First-principles data

DFT-PBEsol gives RuNi2Sn (Fm-3m, no. 225) a ΔEf of 0.06 eV atom⁻¹.

DFT-PBE gives L21 Ni2FeSi a lowest ω_opt(Γ) (< 0 if imaginary) of 156.9 1/cm.

DFT (LDA) gives NiCl2 (P4_2nm, no. 102) a N(E) within ~0.4 eV of EF of 0.687 states/eV per atom and a maximum spin magnetic moment on a single atom of 0.188 μ_B. Measurements on NiCl2 (R-3m) find an ordered moment of 2.11 μB (for Ni).

PET-OMat-S (machine-learned potential) gives cubic K2TeCl6 (Fm-3m) (at 2 GPa) a V/N of 27.5 Å³ per atom. Measurements on K2TeCl6 (Fm-3m) at ambient pressure find a volume of 28.96 Å³/atom (diffraction).